Calculated properties

Task: estimate the GGA-PBEsol result for Cs4Hg2PAs in P-6m2, no. 187.
Answer: volume 37.8 Å3/atom

Task: estimate the HSE06 hybrid DFT result for La4Te2Se2H3F in Cm.
Answer: volume 21.6 Å3/atom

Q: What does r2SCAN meta-GGA give for Zn5S2Se2Te in R3m?
A: The volume is 22.5 Å3/atom.

Q: What does WC give for CsTlBa2Br6 in R3, no. 146?
A: The volume is 43.6 Å3/atom.

Q: What does OFR2 give for IrNi2ZnB in P4/mmm, no. 123?
A: The volume is 11.6 Å3/atom.

Q: What does r2SCAN meta-GGA give for Al2BP3 in Imm2, no. 44?
A: The volume is 17.3 Å3/atom.

Task: estimate the GGA-PBEsol result for LaTiRh2Zn in I-4m2, no. 119.
Answer: volume 18.4 Å3/atom

Q: What does BEEF-vdW give for Ga4P3Sb in I-42m, no. 121?
A: The volume is 23.1 Å3/atom.

When HgV2O6 (Pbca) is measured, the volume is 11.81 Å³/atom (diffraction).
Task: estimate the SOGGA result for HgV2O6 in Amm2, no. 38.
Answer: volume 17.7 Å3/atom

As measured, TaAl3 (I4/mmm) has a volume of 15.75 Å³/atom (293 K, diffraction).
Q: What does HSE06 hybrid DFT give for TaAl3 in P4/mmm, no. 123?
A: The volume is 16.6 Å3/atom.

Task: estimate the GGA-PBEsol result for ZrIr2Ga in P4/mmm, no. 123.
Answer: volume 15.6 Å3/atom

Measurements on CrTe (P63/mmc) find a volume of 21.31 Å³/atom (diffraction).
Task: estimate the r2SCAN meta-GGA result for NiAs-type CrTe.
Answer: volume 23.7 Å3/atom

Task: estimate the BEEF-vdW result for NiPdAg2O4 in P2/m, no. 10 (+2% (001) biaxial strain).
Answer: volume 13.6 Å3/atom

Q: What does r2SCAN meta-GGA give for Zn2SnSiAs2P2 in P1, no. 1?
A: The volume is 22.0 Å3/atom.

Task: estimate the r2SCAN meta-GGA result for Na3Cd2Cl7 in I4/mmm.
Answer: volume 27.0 Å3/atom

Task: estimate the GFN1-xTB (tight binding) result for Ge5C in Imm2, no. 44.
Answer: volume 20.0 Å3/atom

Task: estimate the r2SCAN meta-GGA result for Ti3GeO8 in C222, no. 21.
Answer: volume 11.2 Å3/atom

Measurements on unstrained SnTe (Fm-3m) find a volume of 31.45 Å³/atom (diffraction).
Task: estimate the HISS+SOC result for cubic SnTe (uniaxial strain ε = +2% along [110]).
Answer: volume 32.1 Å3/atom

Q: What does DFT-LDA give for SrCaRh3Zn in R3m?
A: The volume is 17.4 Å3/atom.

Q: What does GGA-PBEsol give for Ru2PdSi2 in P4/mbm, no. 127?
A: The volume is 13.2 Å3/atom.

Q: What does r2SCAN+D3(BJ) give for Sc4S in R-3m, no. 166 (at 0.5 gigapascals)?
A: The volume is 22.2 Å3/atom.

Task: estimate the HSE06 hybrid DFT result for BaNiRhP2 in I-4m2, no. 119.
Answer: volume 19.2 Å3/atom

Task: estimate the r2SCAN meta-GGA result for SrTe in P63/mmc, no. 194.
Answer: volume 38.2 Å3/atom

In the lab, unstrained AuSn4 (Aea2) shows a volume of 24.84 Å³/atom (diffraction).
Q: What does TM give for eta-AuSn4 in Ccce, no. 68 (+1.6% (001) biaxial strain)?
A: The volume is 24.8 Å3/atom.

Q: What does PET-OMat-S (machine-learned potential) give for SrAs in Immm, no. 71?
A: The volume is 33.3 Å3/atom.

Q: What does GGA-PBEsol give for L12 ScIr3?
A: The volume is 14.8 Å3/atom.

Task: estimate the MACE-MPA-0 (machine-learned potential) result for InSb2O4Br in P4/mmm, no. 123.
Answer: volume 16.0 Å3/atom

Q: What does r2SCAN+D3(BJ) give for TaNb3Se2 in P4mm, no. 99?
A: The volume is 18.7 Å3/atom.

Q: What does DFT-LDA give for LaYW2N6 in Amm2?
A: The volume is 13.9 Å3/atom.

Task: estimate the PET-OMAD-S (machine-learned potential) result for MgHgTe2 in P3m1.
Answer: volume 34.0 Å3/atom

Task: estimate the HSE06 hybrid DFT result for ZrAgZnIn in P4mm, no. 99.
Answer: volume 19.0 Å3/atom

Q: What does CHGNet 0.3.0 (machine-learned potential) give for WAs2 in C2/m, no. 12 (-1% (001) biaxial strain)?
A: The volume is 17.3 Å3/atom.